Al7SiP6As2 (No. 1), short dopant–dopant distance / SCAN+rVV10 / computed largest spacing between adjacent energy levels near the Fermi level: 1.564 eV / computed energy of the lowest unoccupied state relative to the highest occupied state: 0.000 eV
CuSiO3 (copper metasilicate) (No. 51), point defect Te_Cu, 1 of 8 replaced / DSH (remark: not the ground state; doubtful) / computed largest spacing between adjacent energy levels near the Fermi level: 3.208 eV; vs observed: undoped CuSiO3 (dehydrated dioptase, R-3): band gap = 3.52 eV (powder, 300 K, UV-VIS reflectance)
ordered W0.2Mo0.8Se2 (No. 8), point defect S_Se (site 2 of 10), 1 of 20 replaced / GFN1-xTB (tight binding) (remark: doubtful: it relaxed to a cell whose proportions differ from the given one's by over 8%) / computed largest spacing between adjacent energy levels near the Fermi level: 1.133 eV / computed energy of the lowest unoccupied state relative to the highest occupied state: 1.133 eV; vs observed: undoped W0.2Mo0.8Se2 (alloy, P63/mmc): smallest direct gap = 1.55 eV (single crystal, 300 K, A exciton transition energy, exciton binding not added, piezoreflectance)
AlAsSe3 (No. 12), point defect Te_Se (next to 2 Al and 1 As), 1 of 18 replaced / HSE06+D3(BJ) / computed largest spacing between adjacent energy levels near the Fermi level: 1.275 eV / computed energy of the lowest unoccupied state relative to the highest occupied state: 1.275 eV
B-tantalum pentoxide, point defect Mo_Ta, doped with 25% molybdenum / DD-r²SCANH (remark: doubtful) / computed largest spacing between adjacent energy levels near the Fermi level: 2.209 eV; vs observed: undoped Ta2O5 (phase not stated): band gap = 4.2 eV (300 K)
PbS (P63/mmc), In substituting for Pb, 1 in 18 / MS0 / computed largest spacing between adjacent energy levels near the Fermi level: 0.329 eV / computed energy of the lowest unoccupied state relative to the highest occupied state: 0.000 eV; vs observed: undoped PbS (Fm-3m): band gap = 0.41 eV (direct)
AlCrZnS4 (No. 74), point defect Si_Al, 1 of 4 replaced / r²SCAN+rVV10 (remark: doubtful: the moment doesn't fit the electron count, so bands are partly filled on this k-mesh) / computed largest spacing between adjacent energy levels near the Fermi level: 1.086 eV / computed energy of the lowest unoccupied state relative to the highest occupied state: 0.000 eV
t-lanthanum niobate, point defect Ru_Nb, 1 of 8 replaced / HSE06 hybrid DFT (remark: doubtful) / computed largest spacing between adjacent energy levels near the Fermi level: 1.839 eV; vs observed: undoped LaNbO4 (monoclinic fergusonite, C2/c): band gap = 4.35 eV (powder, UV-vis diffuse reflectance)
Al4InTe7 (No. 31) / HSE06 hybrid DFT / computed largest spacing between adjacent energy levels near the Fermi level: 1.875 eV / computed energy of the lowest unoccupied state relative to the highest occupied state: 0.000 eV
Al4Ga3P6As (No. 8), point defect P_Ga^0 (site 2 of 3), 28-atom simulation cell / DFT-LDA / computed largest spacing between adjacent energy levels near the Fermi level: 0.686 eV / computed energy of the lowest unoccupied state relative to the highest occupied state: 0.000 eV
MgO (magnesium oxide) (No. 72), point defect As_O (site 2 of 3), 1 of 24 replaced / CAM-B3LYP (remark: doubtful) / computed largest spacing between adjacent energy levels near the Fermi level: 4.577 eV; vs observed: undoped MgO (rock salt, Fm-3m): band gap = 7.83 eV
Zn2STe (Cm), neutral S vacancy (site 1 of 3), 36-atom cell / HSE06 hybrid DFT / computed largest spacing between adjacent energy levels near the Fermi level: 1.008 eV / computed energy of the lowest unoccupied state relative to the highest occupied state: 1.008 eV; vs observed: undoped ZnS0.5Te0.5 (alloy): band gap = 2.36 eV
melilite-type CoSr2Ge2O7, point defect Co_Sr^0, 48-atom simulation cell / HSE06 hybrid DFT / computed largest spacing between adjacent energy levels near the Fermi level: 2.971 eV / computed energy of the lowest unoccupied state relative to the highest occupied state: 2.971 eV / total magnetization of the cell: 15 Bohr magnetons / largest local magnetic moment (spin contribution): 2.642 Bohr magnetons
Mg4STe3 (Pmm2), As substituting for S, 1 in 4 / r²SCAN+D3(BJ)-ATM / computed largest spacing between adjacent energy levels near the Fermi level: 1.699 eV / computed energy of the lowest unoccupied state relative to the highest occupied state: 0.658 eV
Al2AgLiSe4 (No. 121), point defect Cd_Ag, 1 of 5 replaced / vdW-DF2 / computed largest spacing between adjacent energy levels near the Fermi level: 1.019 eV / computed energy of the lowest unoccupied state relative to the highest occupied state: 0.000 eV
AlVSc2O6 (No. 146), point defect N_O (site 2 of 2), doped with 16.7% nitrogen / HSE06 hybrid DFT / computed largest spacing between adjacent energy levels near the Fermi level: 3.301 eV / computed energy of the lowest unoccupied state relative to the highest occupied state: 3.301 eV / total magnetization of the cell: 1 Bohr magnetons / largest local magnetic moment (spin contribution): 0.820 Bohr magnetons